Simulation summary

Sn3SbTe2 in Immm by r2SCAN+rVV10 -> V/N 30.3 A^3/atom
Tl3Pb2CeTe6 in C2/m by r2SCAN+rVV10 -> V/N 34.7 A^3/atom
BaPdGa3 in Cmcm by r²SCAN -> V/N 21.7 A^3/atom
TbAl3 in R-3m by r²SCAN -> V/N 19.2 A^3/atom
CaBiGa2O6 in R3 by r²SCAN -> V/N 11.6 A^3/atom
GdHoO2Se in P3m1 by r²SCAN -> V/N 17.5 A^3/atom
Ba2Pd2Al in C2/c by r²SCAN -> V/N 27.2 A^3/atom
LiSm2MnS5 in Cmc2_1 by r²SCAN -> V/N 19.6 A^3/atom
Ti4PdBi in C2/m by r²SCAN -> V/N 17.7 A^3/atom
Ta2AuC in R-3m by r²SCAN -> V/N 14.8 A^3/atom
TbRhZn in Pnma by r²SCAN -> V/N 18.6 A^3/atom
BaMgSi in Pnma by r²SCAN -> V/N 27.9 A^3/atom [lab value: BaMgSi (P4/nmm): volume = 27.88 Å³/atom (diffraction)]
V2MoB6 in P6/mmm by r²SCAN -> V/N 8.1 A^3/atom
PdAu2Sn4 in C2/m by r²SCAN -> V/N 23.0 A^3/atom
K4P2O6·4H2O in Cc by r²SCAN -> V/N 12.1 A^3/atom [lab value: volume = 12.09 Å³/atom (100 K, diffraction)]
Mo3B2 in P4/mbm by r²SCAN -> V/N 11.4 A^3/atom
Ti3RhPdIn3 in P-6 by r²SCAN -> V/N 17.9 A^3/atom
α-MoSi2 in I4/mmm by r²SCAN -> V/N 13.4 A^3/atom [lab value: volume = 13.42 Å³/atom (diffraction)]
ScZr2Ru5Si2 in P4/mbm by r²SCAN -> V/N 15.6 A^3/atom
Tl2AgVCl6 in C2/m by r2SCAN+U+rVV10 -> V/N 26.4 A^3/atom
Y5Si2Bi2 in Cmce by r2SCAN+rVV10 -> V/N 26.6 A^3/atom
TlPaBr6 in R-3 by r2SCAN+rVV10 -> V/N 36.5 A^3/atom
Fe2Co in Cmmm by r²SCAN -> V/N 11.4 A^3/atom
K(O2)4 in P1 by r²SCAN -> V/N 16.5 A^3/atom
C12H12Cl2CoN2 in P-1 by r2SCAN+rVV10 -> V/N 10.7 A^3/atom
Ba3O2F in Immm by r²SCAN -> V/N 21.2 A^3/atom
Nb4GaC2S in P-6m2 by r²SCAN -> V/N 14.1 A^3/atom
LiPuVF6 in P-31c by r2SCAN+U -> V/N 13.4 A^3/atom
Tl2ErF5 in Immm by r²SCAN -> V/N 20.0 A^3/atom
CaYPtAu in Amm2 by r²SCAN -> V/N 23.3 A^3/atom
RuRh8 in I4/mmm by r²SCAN -> V/N 13.7 A^3/atom
Cr6Rh5Pt in Immm by r²SCAN -> V/N 13.7 A^3/atom